Calculated properties

| crystal | space group | system | lab value | method | remark | result |
|---|---|---|---|---|---|---|
| PtCu2Al2 | - | (001)-oriented film, t_film ≈ 13 Å, surface ∥ parent {110}_tet | - | AM05 | - | theoretical energy gap 0.00 eV |
| GeSi8C3 | Cm | neutral Ge-on-C antisite (site 1 of 3), 36-atom cell, from the pure elements | - | PET-OMat-S (machine-learned potential) | - | E_f 0.02 eV |
| Bi5SbTe8Se | - | two-dimensional crystal | - | HSE | - | theoretical energy gap 1.19 eV |
| (10-10)-oriented NaBaBi surface | P-62m, hexagonal | 7.4 Å slab | - | HSE06@PBE | - | ionization potential 3.13 eV |
| As2Sb2SeS2Te3 | P-1, triclinic | - | - | PBE+D3(BJ) | - | formation enthalpy -0.13 eV/atom |
| ordered MoS1.5Se0.5 | Pmn21, orthorhombic | - | MoS1.5Se0.5 (alloy, P63/mmc): optical gap = 1.79 eV (1 layer, photoluminescence) | GFN1-xTB (tight binding) | doubtful: it relaxed to a cell whose proportions differ from the given one's by over 8% | theoretical largest E_g near the Fermi energy 0.742 eV; theoretical HOMO-LUMO gap 0.742 eV |
| (001)-oriented AgPdMn2As2 surface | P-4m2, tetragonal | 19.5 Å slab | - | GGA-PBEsol | not the ground state | total magnetic moment per atom 1.39 μB/atom |
| BaSr2Sn3O9 | P-3m1, trigonal | - | - | rigid-ion Morse (force field) | - | bulk elastic modulus 155 GPa |
| MoMn | Cmmm | (010) surface, 12.7 Å film | - | WC | doubtful | total magnetic moment per atom 0.71 μB/atom |
| delta-WN | P-6m2 | (11-20) surface, 7.1 Å film | - | vdW-DF-C09 | doubtful: it includes the strain energy of another functional's geometry | surface energy σ 2.58 J m⁻² |
| Nb2CO | P-6m2 | neutral B interstitial, 36-atom cell | - | GGA-PBE | - | maximum displacement of a host atom from its unrelaxed position 0.074 Å |
| Y2ScAlO6 | - | (11-20)-oriented film, around 8 Å in thickness | - | HSEsol | - | theoretical smallest valence-to-conduction band gap at the same k-point 5.226 eV |
| VSnSe4 | C2/m, monoclinic | two-dimensional crystal, 2 layers thick | - | PBE+D3(BJ) | - | density of states within about 0.2 eV of the Fermi energy 0.483 states/eV per atom; maximum spin magnetic moment on a single atom 0.904 Bohr magnetons |
| Ge3Si3N8 | P-6 | neutral N vacancy (next to 1 Ge and 2 Si), 28-atom cell | - | GGA-PBEsol | - | mean outward relaxation of the nearest neighbours around the defect -0.103 Å; maximum displacement of a host atom from its unrelaxed position 0.323 Å |
| In3GaTe2Se2 | P3m1, trigonal | Sb_{Se} (next to 3 Ga), 1 of 8 replaced | - | r2SCAN+D3(BJ) | doubtful: the moment doesn't fit the electron count, so bands are partly filled on this k-mesh | net spin magnetisation per cell 0.556 Bohr magnetons; maximum spin magnetic moment on a single atom 0.063 Bohr magnetons |
| InGaSSe | R3m | sheet, 1 layer | - | PBE+D3(BJ) | - | cleavage energy 0.29 J m⁻² |
| VNbC2 | C2/m, monoclinic | - | - | PET-OMAD-S (machine-learned potential) | - | mean atomic volume 9.9 Å^3/atom |
| Hf2TaNbB8 | Pmmm, orthorhombic | - | - | GGA-PBEsol | - | density of states within about 0.4 eV of the Fermi energy 0.230 states/eV per atom |
| HgIn | R-3m | (11-20) surface, 11.1 Å film | - | PBE+D3 | - | vacuum work function 3.82 eV |
| rubidium germanium chloride (RbGeCl3) | P21/m, monoclinic | (100)-oriented surface, 21.9 Å slab | - | PBE+D3(BJ) | - | ionization potential 5.65 eV |
| SnGe3Si2N8 | R3m, rhombohedral | neutral Sn_{Si} (4-fold site), 28-atom host supercell, chemical potentials taken from the elemental phases | - | r²SCAN | doubtful: it includes the strain energy of another functional's geometry | E_f 2.30 eV |
| FeIn2O4 | Fd-3m | - | - | LDA | - | total magnetic moment per atom 0.59 μB/atom |
| tin monoxide (SnO) | Pmn21, orthorhombic | two-dimensional crystal, 1-layer slab | - | rVV10 | - | cleavage energy 0.40 J m⁻² |
| W2Mo2S5Se3 | - | two-dimensional crystal | - | LAK | doubtful | E_vac − E_CBM 3.72 eV |